First-principles data

zinc-blende cadmium sulfide (F4̄3m), As atom occupying a Cd lattice site, 1 in 16 by HSE06 => calculated largest E_g near the Fermi energy 1.835 eV, calculated occupied-unoccupied gap 0.000 eV [measured: undoped CdS (zincblende, F-43m): band gap = 2.4 eV (300 K, direct)]
monoclinic Cd₅Zn₂S₇ (Cm), neutral Zn vacancy (site 2 of 2), 28-atom cell by HSE06 (remark: doubtful: the moment doesn't fit the electron count, so bands are partly filled on this k-mesh) => calculated largest E_g near the Fermi energy 1.669 eV, calculated occupied-unoccupied gap 0.000 eV, total spin moment per cell 1.5 μ_B, largest single-site spin moment (m_max) 0.357 μ_B
rhombohedral Zr₆CI₁₂ (R3̄), Te atom occupying an I lattice site (3-fold site), 1 in 24 by HSE06 => calculated largest E_g near the Fermi energy 1.127 eV, calculated occupied-unoccupied gap 0.000 eV
orthorhombic InAl₃N₄ (Cmmm), neutral Al on the In site, 32-atom cell by ωB97X => calculated largest E_g near the Fermi energy 9.419 eV, calculated occupied-unoccupied gap 9.419 eV
orthorhombic RbGaH₂ (Pnma), Sr atom occupying a Rb lattice site, 1 in 16 by HSE06 (remark: doubtful: the k-mesh, or the interpolation on it, may be too coarse) => calculated largest E_g near the Fermi energy 1.868 eV
orthorhombic TeO₂ (tellurium dioxide) (P2₁2₁2₁) by PBEsol => calculated largest E_g near the Fermi energy 2.935 eV, calculated occupied-unoccupied gap 2.935 eV [measured: TeO2 (amorphous): optical gap = 3.79 eV (bulk glass)]
tetragonal Hf₂N₂O (I4/mmm) by HSE06 => calculated largest E_g near the Fermi energy 3.012 eV, calculated occupied-unoccupied gap 3.012 eV
beta-mercury sulfide, Co atom occupying a Hg lattice site, 1 in 16 by HSE06 => calculated largest E_g near the Fermi energy 0.511 eV, calculated occupied-unoccupied gap 0.511 eV, total spin moment per cell 3 μ_B, largest single-site spin moment (m_max) 2.552 μ_B [measured: HgS (F-43m): optical gap = 0.54 eV (film, absorption edge from transmission and reflection)]
monoclinic Na₂Ti₆O₁₃ (sodium hexatitanate) (C2/m), Pb atom occupying a Na lattice site, 1 in 4 by HSE06 (remark: doubtful: a hybrid seldom loses a moment, so this one has probably kept a false state from its start) => calculated largest E_g near the Fermi energy 3.702 eV, calculated occupied-unoccupied gap 0.000 eV, total spin moment per cell 0.000 μ_B, largest single-site spin moment (m_max) 0.183 μ_B [measured: undoped Na2Ti6O13 (C2/m): band gap = 3.5 eV (powder)]
2H-CuAlO2 (P63/mmc), Co substituting for Cu, 1 in 8 by HSE06 => calculated largest E_g near the Fermi energy 2.464 eV, calculated occupied-unoccupied gap 2.464 eV, total spin moment per cell 2 μ_B, largest single-site spin moment (m_max) 2.053 μ_B
monoclinic In₂GaAl₄P₇ (Cm), neutral Al vacancy (site 4 of 4), 28-atom cell by HSE06 (remark: doubtful: a missing or small moment may come from starting with too little spin, or none) => calculated largest E_g near the Fermi energy 1.710 eV, calculated occupied-unoccupied gap 0.000 eV
tetragonal CdZnSi₂P₄ (I4̄), Hg atom occupying a Zn lattice site, 1 in 5 by DD-RSH-CAM => calculated largest E_g near the Fermi energy 2.074 eV, calculated occupied-unoccupied gap 2.074 eV
β-NiB₄O₇ by TASK => calculated largest E_g near the Fermi energy 4.077 eV, calculated occupied-unoccupied gap 2.196 eV
tetragonal AgAlSe₂ (silver aluminum selenide) (P4̄m2) by LDA => calculated largest E_g near the Fermi energy 0.602 eV, calculated occupied-unoccupied gap 0.602 eV [measured: AgAlSe2 (I-42d): band gap = 2.5 eV]
tetragonal Na₂BeGeSe₄ (I4̄) by TM => calculated largest E_g near the Fermi energy 2.240 eV, calculated occupied-unoccupied gap 2.240 eV
rhombohedral CaIn₂SnO₆ (R3), neutral Ca self-interstitial, 30-atom cell by DD-r2SCANH (remark: doubtful) => calculated largest E_g near the Fermi energy 1.739 eV
monoclinic Ra₂ZnBi₂ (C2/c), neutral Zn self-interstitial, 30-atom cell by HSE06 => calculated largest E_g near the Fermi energy 0.318 eV, calculated occupied-unoccupied gap 0.318 eV
wurtz-stannite Ag₂CdGeS₄ by LC-ωPBE => calculated largest E_g near the Fermi energy 6.691 eV, calculated occupied-unoccupied gap 6.691 eV [measured: Ag2CdGeS4 (orthorhombic, Pna2_1, Pna21): band gap = 2.32 eV]
monoclinic Tl₂PbHfSe₄ (C2/c) by revM06 => calculated largest E_g near the Fermi energy 2.360 eV, calculated occupied-unoccupied gap 2.360 eV
orthorhombic SiGe (Pnnm), Sb atom occupying a Ge lattice site, 1 in 16 by LDA => calculated largest E_g near the Fermi energy 0.463 eV, calculated occupied-unoccupied gap 0.000 eV [measured: Si0.5Ge0.5 (alloy, amorphous): optical gap = 1.45 eV (film, hydrogenated a-Si,Ge:H, about 50 at.% Ge, glow discharge, Tauc plot)]
tetragonal LiCuIn₂S₄ (I4̄), Ni atom occupying a Cu lattice site, 1 in 4 by HSE06 => calculated largest E_g near the Fermi energy 1.470 eV, calculated occupied-unoccupied gap 1.470 eV, total spin moment per cell 1 μ_B, largest single-site spin moment (m_max) 0.939 μ_B
Ba3Hf2O7 (I4/mmm), Sc substituting for Hf, 1 in 4 by PBEsol => calculated largest E_g near the Fermi energy 3.580 eV, calculated occupied-unoccupied gap 0.000 eV
orthorhombic SrCaZnPAs (Cmc2₁) by HSE06 => calculated largest E_g near the Fermi energy 1.456 eV, calculated occupied-unoccupied gap 1.456 eV
Ba2AuN (R-3m), Ge substituting for N, 1 in 13 by HSE06+SOC (remark: doubtful) => calculated largest E_g near the Fermi energy 0.658 eV, calculated occupied-unoccupied gap 0.658 eV
tetragonal ZrSiO₄ (zirconium silicate) (I4₁/amd), Ge atom occupying a Si lattice site, 1 in 6 by r2SCAN+rVV10 => calculated largest E_g near the Fermi energy 5.233 eV, calculated occupied-unoccupied gap 5.233 eV [measured: undoped ZrSiO4 (body-centred tetragonal, I41/amd): band gap = 6.5 eV (approximate experimental value)]
orthorhombic NaLaHf₂O₆ (Imm2) by HSE06 => calculated largest E_g near the Fermi energy 5.746 eV, calculated occupied-unoccupied gap 5.746 eV
hexagonal LaZn₃N₃ (P6₃/mmc) by PBEsol => calculated largest E_g near the Fermi energy 0.751 eV, calculated occupied-unoccupied gap 0.751 eV
hexagonal Bi₂Ge₃O₉ (P6₃/m) by HISS => calculated largest E_g near the Fermi energy 5.512 eV, calculated occupied-unoccupied gap 5.512 eV
zinc-blende cadmium telluride, Sn atom occupying a Cd lattice site, 1 in 16 by CAM-B3LYP => calculated largest E_g near the Fermi energy 3.343 eV, calculated occupied-unoccupied gap 3.343 eV [measured: undoped CdTe (zincblende, F-43m): band gap = 1.43 eV (298 K)]
monoclinic Ca₃TeO₆ (calcium orthotellurate) (P2₁/c), As atom occupying an O lattice site (site 2 of 3), 1 in 24 by HSE06 => calculated largest E_g near the Fermi energy 1.935 eV, calculated occupied-unoccupied gap 1.580 eV, total spin moment per cell 1 μ_B, largest single-site spin moment (m_max) 0.427 μ_B
triclinic ScSbSe₂Te (P1) by HSE06+D3(BJ) => calculated largest E_g near the Fermi energy 0.718 eV, calculated occupied-unoccupied gap 0.718 eV
tetragonal LiAg₃I₄ (I4̄2m), neutral Ag vacancy (site 2 of 2), 32-atom cell by HSE06 => calculated largest E_g near the Fermi energy 3.183 eV, calculated occupied-unoccupied gap 0.000 eV